DFT results

[OFR2] tetragonal ScSe₄ (P4/mcc): average volume per atom = 23 A^3/atom
[HSE06+D3(BJ)] HfSnS2Se2 (Cm): average volume per atom = 23 A^3/atom
[LDA] monoclinic Al₃As₇Ga₄ (C2), ordering with C2 symmetry, 48% of pairs unlike: average volume per atom = 23 A^3/atom
[r2SCAN] NiCoSn4 (I422): average volume per atom = 18 A^3/atom
[r2SCAN] tetragonal Ge₂RuV₅ (P4̄m2), uniaxial [100] strain of -2.4%, laterally clamped: mean distance to the closest neighbouring atom = 2.392 Å, shortest Ge nearest-neighbour distance = 2.572 Å, longest Ge bond length in the first coordination shell = 2.690 Å
[WC] Na2Li2HfS2O2 (C2/m): computed minimum direct energy gap = 1.737 eV
[optB88-vdW] monoclinic Al₂SSe₂ (Cc): average volume per atom = 25 A^3/atom
[LDA] rock-salt SY (Fm3̄m): density of states N(E) averaged over approximately EF ± 0.2 eV = 0.428 states/eV per atom, ⟨vF⟩ = 9.172 10⁵ m/s
[HSE06] cubic Au₄CuIn (F4̄3m): density of states N(E) averaged over approximately EF ± 0.2 eV = 0.364 states/eV per atom
[HSE06] orthorhombic Li₃NbS₂Se₂ (Cmm2) (remark: doubtful): hole effective mass mh* harmonically averaged over directions = 1.768 m0
[r2SCAN] orthorhombic Al₄InSb₅ (Imm2) (remark: doubtful): average electron effective mass = 0.30 m0
[PET-OMAD-S+D3(BJ) (machine-learned potential)] triclinic C₆H₁₆Ga₂Cl₄N₂ (P1̄): average volume per atom = 11 A^3/atom
[PET-OMat-S (machine-learned potential)] monoclinic Co₆Rh (C2/m): average volume per atom = 11 A^3/atom
[r2SCAN] orthorhombic As₃Ga₄InP₂ (Imm2), uniaxial strain ε = -1% along [010]: computed VBM–CBM gap = 1.0 eV
[PBEsol] Sr3SiO (Pnma) (remark: doubtful: the gap is so narrow that the bands may be inverted): average electron effective mass = 0.12 m0
[r2SCAN] orthorhombic Au₂V (Cmcm), biaxially strained by +3.6% in the (010) plane, cell otherwise fixed: magnetic moment per atom = 0.0 μB per atom
[RPA@r2SCAN] W2RuCo (P4/mmm): ΔHf = 0.1 eV/atom
[WC] trigonal N₃TiVZr (P3̄m1), ordering with P3̄m1 symmetry, 33% of pairs unlike (remark: doubtful: it includes the strain energy of another functional's geometry): energy relative to the P3m1 ordering = -2.546 meV atom⁻¹
[PBEsol] hexagonal Nb₃O₆Pb (P6₃22): ΔHf = -2.3 eV/atom
[GW (G0W0 from PBE)] triclinic C₁₈H₁₀Cl₂ (P1̄), external pressure of 4 GPa: computed minimum direct energy gap = 2.110 eV
[PET-OMat-S (machine-learned potential)] tetragonal BiScZr (P4/nmm): ΔHf = -0.5 eV/atom
[MACE-MPA-0 (machine-learned potential)] GdScO3 (P63/mmc): elastic constant C44 = 79.44 GPa, polycrystalline Poisson's ratio ν (Hill average) = 0.302, polycrystalline longitudinal sound velocity = 6.241 km s⁻¹, S-wave velocity of the polycrystalline material = 3.322 km s⁻¹, Debye temperature from elastic constants = 456.8 K; vs measured: GdScO3 (Pnma): longitudinal speed of sound = 6.57 km/s (averaged as for a polycrystal, from the elastic constants), transverse speed of sound = 3.554 km/s
[PBEsol] tetragonal GeN₈Si₅ (I4̄): average volume per atom = 10 A^3/atom
[r2SCAN] hexagonal KNaPRb (P6₃mc): elastic constant C13 = 10.25 GPa, elastic constant C33 = 22.95 GPa, elastic constant C44 = 10.06 GPa, polycrystalline Poisson's ratio ν (Hill average) = 0.246, polycrystalline longitudinal sound velocity = 3.707 km s⁻¹, S-wave velocity of the polycrystalline material = 2.150 km s⁻¹